[r²SCAN+U] Cs₂F₆TlV in Fm3̄m: largest atomic moment = 1.54 μB, magnetisation = 0.12 T, lead of parallel spins over the best other order = 0.0 meV per magnetic atom
[r²SCAN+rVV10] (NH4)2ReI6 in Fm-3m: net moment = 0.00 μB/atom
[r²SCAN] AuIn₂Mn₂Ni₃ in P4̄m2: energy of formation = -0.19 eV/atom
[r²SCAN] Pt₂VZn in P4/mmm: bulk modulus = 223 GPa
[r²SCAN] Au₆CaSi₂ in I4/mmm: net moment = 0.00 μB/atom
[r²SCAN+D4] ClGe₃HS₅ in P1: density = 2.68 g/cm³, energy above competing phases = 32 meV/atom
[GGA-PBE] PtTe₂Y₂ in P3̄m1: density = 6.15 g/cm³, energy above competing phases = 307 meV/atom, cohesive energy = 4.80 eV/atom
[r²SCAN] CaGeMn in Amm2 (remark: the magnetic order is undecided): largest atomic moment = 3.89 μB, magnetisation = 0.22 T, size of the spin polarisation at Fermi level = 2 %, lead of parallel spins over the best other order = -185 meV per magnetic atom; vs experiment: CaGeMn (P4/nmm): ordered moment 3.34 μB (powder, for Mn, neutron diffraction)
[r²SCAN] K₃S₄Ta in I4̄3m: energy of formation = -1.46 eV/atom
[r²SCAN] Br₄Os in Cmmm: energy of formation = -0.25 eV/atom
[r²SCAN] As₄K₂NiSn₃ in P3̄m1: energy of formation = -0.35 eV/atom
[r²SCAN] Ca₂NSr in Imma: energy of formation = -0.45 eV/atom
[HSE] B₃Cd₄O₁₀Y in Cm: energy of formation = -2.11 eV/atom
[r²SCAN] KPd2As2 in I4/mmm: bulk modulus = 29 GPa
[r²SCAN+U] Cs₃NiO₅Si in P2₁/m (remark: the magnetic order is undecided): net moment = 0.10 μB/atom
[r²SCAN] NiSi₂Ta₅ in I4/mcm: net moment = 0.00 μB/atom
[DD-r²SCANH with spin-orbit coupling] CsO₃Ta in R3m: calculated band gap = 5.39 eV
[r²SCAN] CeEuN₂ in P4/mmm: net moment = 1.74 μB/atom
[r²SCAN] M'-type GdO₄Ta: calculated least direct gap = 4.75 eV
[r²SCAN] α-AgF₂: net moment = 0.00 μB/atom
[r²SCAN+rVV10] BaS₆Sn₂Zn in P1: volume = 25.1 Å³/atom
[r²SCAN] Heusler Ru₂SnZr: volume = 16.7 Å³/atom
[r²SCAN] TiTaO4 in Cmmm: volume = 11.2 Å³/atom
[r²SCAN+rVV10] As₂K₅N₉O₄ in P1: energy of formation = -0.77 eV/atom